LDA gives Pb6Se5Te [P-6m2] a CBM effective mass of 0.20 m_e.
GGA-PBE predicts that rubidium graphite (RbC8) [P6/mmm, No. 191] (under biaxial strain of -1.5% in the (0001) plane) has a volume per atom of 13.9 Å3/atom.
rSCAN predicts that BaFe2P2 [I4/mmm, No. 139] (at a pressure of 2.5 GPa) has a theoretical energy gap of 0.00 eV.
MACE-MPA-0 (machine-learned potential) gives CaTiO2S [P4/mmm, No. 123] a VRH shear modulus G of 71.94 GPa, a polycrystalline Young's modulus (Hill) of 181.0 GPa, a c11 of 297.3 GPa, a c12 of 115.2 GPa, a c13 of 44.71 GPa and a c33 of 179.4 GPa.
WC predicts that Mn3Co3Sn2 [P-4m2, No. 115] (under biaxial strain of -2.4% in the (001) plane) has a mean density of states in a window of roughly ±0.2 eV centred on EF of 1.222 states/eV per atom, a spin polarization near EF of -31.93 % and a largest on-site spin moment of 2.873 μB.
PBE+D3(BJ) gives Cu2PbSiO4 [Pmmm, No. 47] a mean density of states in a window of roughly ±0.2 eV centred on EF of 0.214 states/eV per atom.
RPBE predicts that a sheet of MnBiScTe4 (remark: doubtful) has an EA of 4.88 eV.
GFN1-xTB (tight binding) gives GeSi4C5 [I-4] (remark: doubtful) a CBM effective mass of 0.41 m_e.
GGA-PBEsol gives Hf4VN5 [R-3m, No. 166] a mean density of states in a window of roughly ±0.2 eV centred on EF of 0.408 states/eV per atom.
vdW-DF2 predicts that 2H-tungsten(IV) telluride (-4.5% (0001) biaxial strain, out-of-plane dimension fixed) has a strain energy of 54.88 meV/atom and a direction-averaged in-plane stress σip (positive for tension) of -7.279 GPa.
revPBE+D3 predicts that Cd3HgSTe3 [Imm2, No. 44] has a theoretical energy gap of 0.51 eV.
rev-vdW-DF2 predicts that NaGaSeTe [R3m] has a volume per atom of 31.4 Å3/atom.
GGA-PBEsol predicts that FePtNi2 [Pmma, No. 51] has a compression modulus of 231 GPa.
GGA-PBE gives VRuO4 [Cmmm, No. 65] (uniaxially strained by +2.4% along [001]) a lattice parameter a of 6.537 Å, a lattice parameter b of 6.615 Å, a unit-cell parameter c of 2.866 Å, a density ρ of 5.788 g/cm3, a mean nearest-neighbor separation of 1.925 Å and a minimum first-shell distance around V of 1.906 Å.
MACE-MPA-0 (machine-learned potential) predicts that InGaAlSb3 [P3m1] has a wavenumber of the lowest-lying optical phonon at the Brillouin zone centre (negative if imaginary) of 36.85 cm-1.
LAK predicts that NbWAl10 [P312] (remark: doubtful: it includes the strain energy of another functional's geometry) has an enthalpy of formation of -0.22 eV/atom.
GGA-PBEsol gives NaMgAs [P4/nmm, No. 129] (uniaxially strained by -0.5% along [100]) (remark: doubtful) an ε(0) of 16.7.
PBE0@PBE predicts that In3GaSe2S2 [P3m1, No. 156] (under biaxial strain of +3% in the (0001) plane) has a theoretical direct gap Eg,dir of 0.764 eV.
MACE-MPA-0+D3(BJ) (machine-learned potential) gives CdZnSeTe [R3m, No. 160] an enthalpy of formation of -0.42 eV/atom.
SevenNet-l3i5 (machine-learned potential) gives CuAl5Se8 [F-43m] a volume per atom of 21.5 Å3/atom.
GGA-PBE predicts that GaY5N6 [Cm, No. 8] has a density ρ of 5.015 g/cm3, a mean nearest-neighbor separation of 2.200 Å, a lattice parameter a of 12.12 Å, a lattice parameter b of 3.862 Å, a unit-cell parameter c of 8.473 Å and an angle between the a and c axes of the conventional cell of 92.21 degrees.
PET-MAD-S 1.6 (machine-learned potential) predicts that Ta3W2C5 [R-3m, No. 166] (under biaxial strain of +1.5% in the (0001) plane) has a strain energy of 6.199 meV/atom and a direction-averaged in-plane stress σip (positive for tension) of 6.242 GPa.
rVV10 gives a 2D sheet of GeSc2Se2Te2 an enthalpy of formation of -0.92 eV/atom.
GGA-PBEsol gives perovskite calcium titanium trioxide [Pnma, No. 62] (under biaxial strain of +2% in the (001) plane) a volume per atom of 11.3 Å3/atom. Measurements on unstrained CaTiO3 (Pnma) find a volume of 11.18 Å³/atom (298 K, diffraction).